DFT (PBEsol) run on L11 NiCu (remark: without LO-TO splitting) finished: highest optical phonon frequency at Γ = 296 cm^-1
PET-OMat-S (machine-learned potential) run on ordered Sc0.5Ga0.5N [No. 156], (0001) biaxial strain, ε = -1.5% finished: strain energy = 4.498 meV atom⁻¹, mean biaxial stress (tension positive) = -3.747 GPa
PET-OMAD-S (machine-learned potential) run on gamma-VH2 [No. 225] finished: bulk modulus K = 167 GPa
r2SCAN meta-GGA run on rock-salt SrS [No. 225] finished: average volume per atom = 27.7 Å^3/atom; vs experimental value: volume 27.14 Å³/atom (diffraction)